GaB3NPAs2 (space group Cm, No. 8); GFN1-xTB (tight binding); elastic Debye temperature θ_D: 592.5 K
LuPt2Al2 (space group P4/nmm), +1% uniaxial strain along [110]; DFT (PBEsol); volume per atom: 17.6 Å³ per atom
chromium nitride (space group I4/mmm, No. 139), +1% equibiaxial strain in (110); DFT (PBEsol); density of states within about 0.4 eV of the Fermi energy: 0.799 states/eV per atom; maximum site-projected spin moment: 2.115 μB; E_strained − E_unstrained: 2.843 meV atom⁻¹; mean in-plane normal stress in the tension-positive convention: 6.287 GPa [experiment: unstrained CrN (orthorhombic antiferromagnetic, Pnma): ordered moment 2.36 μB (for Cr, neutron diffraction)]
HfSn2SiO8 (space group Pmmm, No. 47); DFT (PBEsol); volume per atom: 11.2 Å³ per atom
C24H12Cl4N4O2S8 (space group P-1, No. 2), under 2 GPa; rVV10 (remark: without LO-TO splitting); highest-frequency Γ mode without LO–TO splitting: 3212 cm⁻¹
B8 barium oxide; hybrid DFT (HSE06); threshold energy for strong absorption (10 per micrometer): 4.984 eV; spectral reflectance at 589 nm: 11.61 %; index of refraction n for 589 nm light: 2.034; Im(ñ) at 589 nm: 0.000; index of refraction n for 193 nm light: 2.278; Im(ñ) at 193 nm: 0.819 [experiment: BaO (rock-salt, Fm-3m): refractive index 1.98 (at 589 nm)]
In3GaAs3P (space group Cm, No. 8); hybrid DFT (HSE06); threshold energy for strong absorption (10 per micrometer): 2.233 eV; spectral reflectance at 589 nm: 33.62 %; index of refraction n for 589 nm light: 3.716; Im(ñ) at 589 nm: 0.390; index of refraction n for 193 nm light: 1.684; Im(ñ) at 193 nm: 2.738
SnGe5Pb2 (space group Pmm2); hybrid DFT (HSE06); computed electronic band gap: 0.00 eV